InGa5Al2N8 (#115)
functional: HSE06
computed widest DOS gap near the Fermi level EF: 3.083 eV
computed energy separation between the highest filled and lowest empty states: 3.083 eV

Li2CrO2F (#164), neutral F vacancy (V_F), 24-atom supercell
functional: PBEsol
remark: not the ground state
computed widest DOS gap near the Fermi level EF: 0.500 eV
computed energy separation between the highest filled and lowest empty states: 0.000 eV

ordered In0.625Al0.375As (#8)
functional: r²SCAN0
computed widest DOS gap near the Fermi level EF: 2.046 eV
computed energy separation between the highest filled and lowest empty states: 2.046 eV

cubic perovskite strontium titanate, neutral interstitial Li atom (Li_i), 40-atom supercell
functional: r²SCAN+D3(BJ)-ATM
remark: doubtful: the cell's symmetry or starting geometry may have kept it from a lower structure
computed widest DOS gap near the Fermi level EF: 2.434 eV
computed energy separation between the highest filled and lowest empty states: 0.000 eV
experiment: undoped SrTiO3 (Pm-3m): band gap = 3.2 eV (298 K)

magnesium scandium selenide spinel, neutral native Mg interstitial (Mg_i), 28-atom supercell
functional: HSE06
computed widest DOS gap near the Fermi level EF: 1.987 eV
computed energy separation between the highest filled and lowest empty states: 0.000 eV
max. atomic spin moment ms: 0.000 μ_B
experiment: MgSc2Se4 (Fd-3m): optical gap = 2.3 eV (a weak edge, below a stronger one near 2.8 eV, at 295 K, from a Tauc plot of absorption, on a powder)

Ca3ZnO4 (Pmn21), neutral O vacancy (site 2 of 3), 32-atom cell
functional: r2SCAN
computed widest DOS gap near the Fermi level EF: 1.787 eV
computed energy separation between the highest filled and lowest empty states: 1.787 eV

aluminum monoxycarbide (#122), O-site N (N_O), 1 of 8 replaced
functional: TM
computed widest DOS gap near the Fermi level EF: 1.912 eV
computed energy separation between the highest filled and lowest empty states: 0.000 eV

Cd6ZnTe7 (#160), neutral interstitial O atom (O_i), 42-atom supercell
functional: HSE06
computed widest DOS gap near the Fermi level EF: 1.622 eV
computed energy separation between the highest filled and lowest empty states: 1.622 eV

Ca3BPO3 (P63/mmc), neutral P interstitial, 48-atom cell
functional: HSE06
computed widest DOS gap near the Fermi level EF: 1.598 eV
computed energy separation between the highest filled and lowest empty states: 1.030 eV
total spin magnetic moment of the cell: 1 μ_B
max. atomic spin moment ms: 0.170 μ_B

Ga4TeSeS2, sheet
functional: HSE06
computed widest DOS gap near the Fermi level EF: 2.437 eV
computed energy separation between the highest filled and lowest empty states: 2.437 eV

silver aluminum sulfide (#156), Ag-site Hg (Hg_Ag), 1 of 9 replaced
functional: TASK
computed widest DOS gap near the Fermi level EF: 1.780 eV
computed energy separation between the highest filled and lowest empty states: 0.000 eV
experiment: undoped AgAlS2 (chalcopyrite, I-42d): band gap = 3.13 eV

Cd2AlBiO6 (#146), neutral Bi vacancy (V_Bi), 40-atom supercell
functional: evGW0@r²SCAN
remark: doubtful
computed widest DOS gap near the Fermi level EF: 1.007 eV
computed energy separation between the highest filled and lowest empty states: 1.007 eV

Li2TlBiCl6 (#148), neutral native Tl interstitial (Tl_i), 30-atom supercell
functional: DD-RSH-CAM
remark: doubtful
computed widest DOS gap near the Fermi level EF: 2.911 eV

Cd4S3Se (P-4m2), Br substituting for S (site 1 of 2), 1 in 12
functional: HSE06
computed widest DOS gap near the Fermi level EF: 1.735 eV
computed energy separation between the highest filled and lowest empty states: 0.000 eV

pyrite-type zinc peroxide, Zn-site Cd (Cd_Zn), 1 of 16 replaced
functional: mTASK
computed widest DOS gap near the Fermi level EF: 3.979 eV
computed energy separation between the highest filled and lowest empty states: 3.979 eV
experiment: ZnO2 (Pa-3): band gap = 4.5 eV (nanostructure, optical measurement)

FrNa2SbS4 (I-42m), Sn substituting for Sb, 1 in 4
functional: r²SCAN+rVV10
computed widest DOS gap near the Fermi level EF: 2.560 eV
computed energy separation between the highest filled and lowest empty states: 0.000 eV